Calculated properties

rhombohedral AlRe$_3$O$_{12}$ (R3, #146) | r2SCANh | electronic permittivity 2.55 | lowest optical vibration at Γ 42 cm⁻¹ | highest vibration at Γ, with the longitudinal shift 1075 cm⁻¹
K2Li2SrBi2 (R-3m) | G0W0 with spin-orbit coupling | calculated band gap 0.85 eV
rocksalt LuSe (Fm-3m, #225) | DFT-r2SCAN | spin polarisation of the current, negative for the minority spin 0.00 % | lowest plasma frequency of any direction 6.89 eV | highest plasma frequency of any direction 6.89 eV | resistivity times mean free path 10.1 10⁻¹⁶ Ω m² | resistivity times mean free path, along the best axis 10.1 10⁻¹⁶ Ω m² | resistivity times mean free path, along the worst axis 10.1 10⁻¹⁶ Ω m²
TiMoSi4 (F222) | DFT-r2SCAN | shear modulus 134 GPa | Young's modulus 321 GPa
cubic IrPTe (P2$_1$3, #198) | DFT-HSE06 | calculated band gap 1.55 eV
rhombohedral AlGe$_8$As (R3m, #160), shells: As 4p Ge 4p | PBEsol-1/2 on As 4p and Ge 4p | excess of the least direct gap over the band gap in PBEsol-1/2 on As 4p and Ge 4p 0.03 eV
monoclinic Li$_3$CuS$_8$ (Pc, #7) | DFT-r2SCAN | volume 17.6 Å³/atom
double perovskite Ba$_2$NiWO$_6$ | r2SCAN+U | calculated least direct gap 3.70 eV [measured: band gap = 3.2 eV (powder, UV-visible diffuse reflectance)]
rhombohedral ordered Sn$_{0.5}$Si$_{0.5}$F$_3$ (R-3m, #166) | G0W0 with the Bethe-Salpeter equation (from r2SCAN) | energy of the lowest direct exciton by G0W0 and the Bethe-Salpeter equation 7.65 eV | calculated binding energy of the exciton that the optical gap counts 1.06 eV
hexagonal Hf$_2$BeAs$_2$ (P6$_3$/mmc, #194) | DFT-r2SCAN | density 10.28 g/cm³ | energy above competing phases 250 meV/atom | cohesive energy 5.13 eV/atom | states at Fermi level 0.27 per eV per atom
cubic HfZn (Pm-3m, #221) | DFT-r2SCAN | volume 17.6 Å³/atom
tetragonal PtSnO$_4$ (P-42$_1$m, #113) | DFT-HSE06 | lattice thermal conductivity in its best direction at 300 K by the Boltzmann equation in HSE06 43.45 W/(m K)